| Compound | Space group | Case | Functional | Remark | Average volume per atom [A^3/atom] | experiment |
|---|---|---|---|---|---|---|
| fcc cadmium | - | at 8 GPa | PBE | - | 20.1 | Cd (P63/mmc) at ambient pressure: volume 21.59 Å³/atom (diffraction) |
| Nb2W3 | C2/m | - | MACE-MPA-0 (machine-learned potential) | - | 16.8 | - |
| CrFeNi2P2 | P-62m | -1.5% biaxial strain in the (0001) plane | PBE | - | 11.1 | - |
| Al5Ni3 | P4/mmm | +2% biaxial strain in the (001) plane | PET-MAD-S 1.6 (machine-learned potential) | - | 12.8 | - |
| AlB3N3As | Imm2 | - | GFN1-xTB (tight binding) | doubtful: it relaxed to a cell whose proportions differ from the given one's by over 8% | 10.8 | - |
| TiMoCo6 | P-6m2 | - | optB86b-vdW | - | 11.2 | - |
| PtNiRuSi6 | Imm2 | - | PET-OMat-S (machine-learned potential) | - | 14.9 | - |
| antifluorite potassium oxide | - | - | PET-OMAD-S (machine-learned potential) | - | 21.2 | volume 22.22 Å³/atom (diffraction) |
| ZrNbSr2O6 | P4/mmm | at 10 GPa | AM05 | - | 12.9 | - |
| RuNiGe4 | R-3m | +1% biaxial strain in the (11-20) plane | PBE | - | 16.9 | - |
| Pb2ZrTiO6 | R3m | - | CHGNet 0.3.0 (machine-learned potential) | - | 14.1 | - |
| Sb4S3Te3 | C2/m | at 3 GPa | PET-OMat-S+D3(BJ) (machine-learned potential) | - | 26.4 | - |
| TiCo2Al | P4/mmm | -3% uniaxial strain along [001] | LDA | - | 11.5 | - |
| RuFe | P4/mmm | -0.5% uniaxial strain along [100] | PBE+D2 | doubtful | 11.6 | - |
| Hf5C2N3 | I4/mmm | - | PET-OMat-S (machine-learned potential) | - | 12.0 | - |
| TaWN2 | P3m1 | +1% biaxial strain in the (11-20) plane | PBE | - | 12.7 | - |